Computed values

According to HSE06@PBE, 2H-GaP has a calculated bandgap energy of 2.03 eV. In the lab, GaP (P63mc) shows a band gap of 2.19 eV (nanostructure, film, 10 K, photoluminescence excitation).
According to PET-OMat-S (machine-learned potential), HgK4P2 (space group R-3m) has a volume per atom of 36.6 Å³/atom. In the lab, it shows a volume of 35.78 Å³/atom (diffraction).
At the DFT (LDA) level, ZnPS3 (space group C2/m) shows a calculated E_g^dir of 2.277 eV.
According to DFT-PBE, Sn at the In position (Sn_In) (site 1 of 2) in Al3In2ScN6 (space group P3m1) (on 1 of 6 sublattice sites) (remark: doubtful: it includes the strain energy of another functional's geometry) has a ΔE_sub of 0.75 eV.
According to DFT-PBE, the (10-10) surface of MoAl5 (space group P6322) (4.3 Å film) has a surface energy of 1.82 J/m^2.
According to DFT (LDA), C at the N position (C_N) (site 1 of 6) in AlIn2N3 (space group P3m1) (on 1 of 18 sublattice sites) (remark: doubtful: the moment doesn't fit the electron count, so bands are partly filled on this k-mesh) has a total spin moment per cell of 0.797 μB and a largest on-site spin moment of 0.298 μB.
According to DFT-PBEsol, a (001) slab of tetragonal ZnP2 (d_slab = 18.4 Å) has a mean nearest-neighbor separation of 2.224 Å, a film thickness measured between the outermost atomic centers of 16.58 Å and a minimum interatomic distance of 2.171 Å.
At the DFT-PBEsol level, a neutral Al vacancy defect (Vac_Al) in C15 Al2Ca (space group Fd-3m) (periodic cell with 24 atoms) shows a density of states N(E) averaged over approximately E_F ± 0.4 eV of 0.499 states/eV per atom.
At the DFT-PBEsol level, neutral antisite Pt on the Bi sublattice (Pt_Bi) in Bi4Pt3La3 (space group I-43d) (pure-element reservoirs, 40-atom supercell) shows an energy of formation of 1.07 eV.
According to HSE06@PBE, a neutral O vacancy defect (Vac_O) (site 4 of 6) in ordered Mg0.5Zn0.5O (space group P3m1) (periodic cell with 36 atoms) has a calculated width of the largest electronic gap close to E_F of 1.437 eV and a calculated HOMO-LUMO energy gap ΔE_HL of 0.960 eV. When Mg0.5Zn0.5O (alloy) is measured, the band gap is 4.5 eV (film).
At the DFT-HSE06 level, a (001) slab of clausthalite (PbSe) (d_slab = 12.3 Å) shows a calculated bandgap energy of 1.35 eV. In experiments on bulk PbSe (Fm-3m), the band gap is 0.27 eV (approximate).
At the MACE-MPA-0 (machine-learned potential) level, Ge2BiSb3Te8 (space group Pm) shows a Voigt–Reuss–Hill shear modulus of 9.54 GPa, a polycrystalline Young's modulus (Hill) of 26.47 GPa, a Poisson's ratio from the Hill-averaged bulk and shear moduli of 0.387, an aggregate compressional wave velocity V_P of 2.780 km s⁻¹, an isotropic aggregate V_S of 1.195 km s⁻¹ and a Debye temperature from elastic wave velocities of 128.1 K.
According to DFT-r2SCAN, the (11-20) surface of CoFe (space group P-6m2) (7.5 Å film) has a density of states N(E) averaged over approximately E_F ± 0.2 eV of 0.591 states/eV per atom and a largest on-site spin moment of 3.160 μB.
At the DFT-r2SCAN level, a (10-11) slab of AlAg (space group R-3m) (d_slab = 10.2 Å) shows a work function Φ of 4.01 eV.
At the DFT-PBEsol level, K4BrCl3 (space group Pm-3m) shows a calculated density of 2.244 g/cc, a mean nearest-neighbor separation of 3.165 Å, a lattice constant a of 6.330 Å, an average bond length from Cl to its 6 closest atoms of 3.165 Å and an average bond length from Br to its 6 closest atoms of 3.165 Å.
At the DFT (LDA) level, AlLuO3 (space group R3c) shows a calculated width of the largest electronic gap close to E_F of 5.069 eV and a calculated HOMO-LUMO energy gap ΔE_HL of 5.069 eV.
At the PET-OMAD-S (machine-learned potential) level, PbSn3Se4 (space group Pm-3m) shows a bulk modulus B_0 of 49 GPa.
At the HSE06@PBE level, a (110) film of SiS2 (about 10 Å thick) shows a calculated bandgap energy of 3.57 eV.
According to DFT-PBE, Pb at the Sn position (Pb_Sn) in SnCu2Mg (space group P63/mmc) (on 1 of 6 sublattice sites) has a density of states N(E) averaged over approximately E_F ± 0.4 eV of 0.293 states/eV per atom.
At the revPBE level, Cu at the Zn position (Cu_Zn) (site 2 of 3) in 6H-ZnS (on 1 of 18 sublattice sites) (remark: doubtful) shows a total spin moment per cell of 0.000 μB and a largest on-site spin moment of 0.000 μB.
At the PBE+D3(BJ) level, a (110) slab of B1 SrS (d_slab = 12.9 Å) shows an electron affinity (EA) of 1.93 eV.
According to DFT-r2SCAN, Si at the Al position (Si_Al) in AlSc2 (space group P63/mmc) (on 1 of 12 sublattice sites) has a lattice constant a of 4.878 Å, a length of lattice vector c of 6.146 Å, an average distance from the dopant site to its 11 nearest neighbors of 3.049 Å and a change in average atomic volume of -0.889 %.
At the HSE06@PBE level, a (0001) slab of α-quartz GeO2 (d_slab = 5.8 Å) shows a calculated E_g^dir of 3.793 eV. When bulk GeO2 (hexagonal, quartz type, P3121) is measured, the band gap is 6.6 eV.
According to DFT-PBEsol, a (100) slab of Ga3As2Sb (space group I-4m2) (d_slab = 6.2 Å) has a surface energy of 0.66 J/m^2.
According to PET-OMAD-S+D3(BJ) (machine-learned potential), the (110) surface of AlN (space group F-43m) (6.2 Å film) has a surface energy of 2.82 J/m^2.
At the DFT-PBEsol level, ordered Zr0.5Ti0.5O2 (space group I41/a) shows a calculated density of 5.288 g/cc, a mean nearest-neighbor separation of 1.895 Å, a lattice constant a of 4.949 Å, a length of lattice vector c of 10.41 Å and an average bond length from Ti to its 4 closest atoms of 1.846 Å. Experiment gives Zr0.5Ti0.5O2 (orthorhombic, Pbcn) a density of 5.15 g/cm³ (theoretical density from unit cell).
At the DFT-PBEsol level, a (10-10) slab of GaRhTh (space group P-62m) (d_slab = 6.1 Å) shows a work function Φ of 2.92 eV.
According to HSE06@PBE, a (010) slab of Ta2O5 (space group Cmmm) (d_slab = 13.0 Å) has an electron affinity (EA) of 3.98 eV. In the lab, Ta2O5 (phase not stated) shows an electron affinity of 3.2 eV.
At the r²SCAN+rVV10 level, Ge substituting for Bi (next to 2 S and 4 Te) in Bi4Sb2STe8 (space group P-1) (1 in 8) shows a ΔE_sub of 0.90 eV.
At the DFT (LDA) level, a neutral N vacancy defect (Vac_N) in alpha-ZrNBr (pure-element reservoirs, 24-atom supercell) (remark: doubtful: it includes the strain energy of another functional's geometry) shows an energy of formation of 4.31 eV.
At the r²SCAN+D3(BJ) level, a two-dimensional structure of MoSSe (space group Pnma) (N = 2 layers) shows an ionization potential (IP) of 5.44 eV.
According to HSE03, a (110) slab of LiI (roughly 10 Å in thickness, outermost Li sites occupied by Ag) has an ionization potential (IP) of 6.36 eV.